compound	symmetry	case	experimental value	theory	remark	atomic volume [Å^3/atom]
tetragonal BeCu2Br4	I-42m, #121	-	-	r2SCAN	-	23.8
cubic CrCo2Zn	Fm-3m, #225	-	-	PBEsol	-	11.0
tetragonal V4GaGe	P4/mmm, #123	(001) in-plane biaxial strain of +1%	-	mBEEF	-	13.6
cubic CaYAuAg	F-43m, #216	-	-	PBEsol	-	22.6
rhombohedral ordered ZnSe0.4Te0.6	R3m, #160	-	-	PBEsol	-	25.6
tetragonal MgIn2ZrN4	I-42m, #121	-	-	r2SCAN	-	14.9
Mg2Cd2S3Se	P3m1	-	-	r2SCAN	-	24.9
trigonal ZnHfN2	P3m1, #156	under an applied pressure of 5 GPa	-	PBEsol	-	11.6
tetragonal BCl	P4_2/nmc, #137	under an applied pressure of 2 GPa	BCl (P42/nmc) at ambient pressure: volume = 22.29 Å³/atom (diffraction)	PET-OMat-S+D3(BJ) (machine-learned potential)	-	18.8
AlN	F-43m	+0.75% uniaxial strain along [111]	unstrained AlN (P63mc): volume = 10.43 Å³/atom (diffraction)	LDA	-	10.4
monoclinic Ga4NP2As	Pm, #6	-	-	r2SCANh	-	18.2
cubic TiRuIrAl	F-43m, #216	-	-	rev-vdW-DF2	-	14.0
Rb2FeBr4	I4/mmm	-	-	MACE-MPA-0 (machine-learned potential)	not the ground state	35.0
hexagonal Ti2WC2Si	P-6m2, #187	-	-	r2SCAN	-	11.9
In2Al3GaAs4P2	Cm	at 2 GPa	-	HSE06	-	23.2
Sc2CdSe4	Fd-3m	-	-	PBEsol	-	24.9